Computed values

Crystal & Symmetry & System & Method & Remark & Result & experiment \\
\hline
ordered Mg0.2Cd0.8S0.4Se0.6 & #160 & uniaxial strain ∥ [0001]: -1.5% & DFT-r2SCAN & - & cell length a 4.251 Å; unit cell dimension c 51.23 Å; calculated density 4.815 g cm⁻³; mean distance to the closest neighbouring atom 2.567 Å; shortest Mg–neighbor distance in the first coordination shell 2.531 Å; d_max from Mg to its first coordination shell 2.560 Å & - \\
Zn4SSe3 & I-42m & +1% uniaxial strain along [001] & PET-MAD-S 1.6+D3(BJ) (machine-learned potential) & - & strain energy per atom 0.362 meV atom⁻¹; tension-positive uniaxial stress 0.546 GPa & - \\
CoPd2Si6 & #164 & - & DFT-r2SCAN & - & ρ(300 K) 19.8 uOhm cm & - \\
TaNb2Ru & #216 & fixed TaV2Ru cell & DFT-r2SCAN & - & mean density of states in a window of roughly ±0.2 eV centred on EF 0.495 states/eV per atom; average electron speed at the Fermi level 5.843 10⁵ m/s; ħω_p (directional average) 6.528 eV; direction-averaged ρλ 8.669 10⁻¹⁶ Ω m² & - \\
In2Al3P4Sb & R3m & +2% biaxial strain in the (11-20) plane, other dimensions held & DFT-HSE06 & - & mean distance to the closest neighbouring atom 2.483 Å; shortest Al–neighbor distance in the first coordination shell 2.395 Å; d_max from Al to its first coordination shell 2.704 Å & - \\
1T-PdSe2 & P-3m1 & - & rVV10 & - & mean density of states in a window of roughly ±0.4 eV centred on EF 0.436 states/eV per atom & - \\
Ti6Al3C2N & #8 & (010) plane strained biaxially by +2.4% & DFT-PBEsol & - & mean density of states in a window of roughly ±0.4 eV centred on EF 0.468 states/eV per atom; strain energy per atom 15.39 meV atom⁻¹; half-trace of the in-plane stress tensor (compression negative) 7.391 GPa & - \\
2H-silver aluminium oxide & - & [11-20], [0001] shear strain component = +2.25% & OFR2 & - & strain energy per atom 0.325 meV atom⁻¹; σ_shear 0.398 GPa & - \\
Li2MgI4 & C2/m & - & evGW0@r²SCAN & - & computed bandgap 5.54 eV & - \\
chalcopyrite zinc silicon nitride & - & - & DFT-HSE06 & - & computed bandgap 4.58 eV & - \\
ordered NaAl0.5Ga0.5S2 & #121 & - & DFT-PBEsol & - & average electron effective mass 0.25 m0 & - \\
LiTiPtIn & #216 & - & DFT-HSE06 & - & computed lowest direct bandgap 1.937 eV & - \\
gold & #225 & - & DFT-r2SCAN & - & ρ(300 K) 2.9 uOhm cm & resistivity = 2.35 μΩ cm (bulk) \\
hafnium lead carbide & #194 & (0001) plane strained biaxially by -1.5% & PET-MAD-S 1.6 (machine-learned potential) & without LO-TO splitting & top zone-centre optical mode 590 cm^-1 & - \\
BeGeAs2 & I-42d & - & PBEsol+D3(BJ) & - & V/N 19.1 Å^3/atom & - \\
HfRu2Sb & #123 & - & DFT-PBEsol & - & computed bandgap 0.00 eV & - \\
SrMgGaGe2 & #119 & - & PET-MAD-S 1.6 (machine-learned potential) & - & formation enthalpy -0.46 eV/atom & - \\
AgMg2GaSe4 & I-42m & - & DFT-PBEsol & - & ΘD (elastic) 217.8 K & - \\
BaSb2Al2O7 & R32 & +2.4% uniaxial strain along [11-20] & DFT-r2SCAN & - & computed lowest direct bandgap 3.968 eV & - \\
In3AlAs2Sb2 & Pmm2 & +2% uniaxial strain along [010] & evGW@r²SCAN & - & computed bandgap 0.45 eV & - \\
Rb4BiAsSb4 & #42 & - & DFT-HSE06 & - & computed bandgap 0.57 eV & - \\
AgCuGa2Se4 & #82 & at 6 GPa & GW (G₀W₀@HSE06) & - & computed lowest direct bandgap 1.765 eV & - \\
α-hexaboron monoxide & - & at 4 GPa & DFT-r2SCAN & - & cell length a 5.352 Å; unit cell dimension c 12.19 Å; calculated density 2.664 g cm⁻³; mean distance to the closest neighbouring atom 1.568 Å; shortest O–neighbor distance in the first coordination shell 1.484 Å; d_max from O to its first coordination shell 1.484 Å & B6O (B4C type, R-3m) at ambient pressure: density = 2.65 g/cm³ (powder, calculated from cell for B12O2, X-ray density); B6O (R-3m) at ambient pressure: a = 5.367, c = 12.325 Å \\
Ca2InSbO6 & #12 & (100) plane strained biaxially by +1.6% & DFT-HSE06 & - & computed bandgap 3.73 eV & unstrained Ca2InSbO6 (P21/c): band gap = 4.5 eV (powder, diffuse reflectance) \\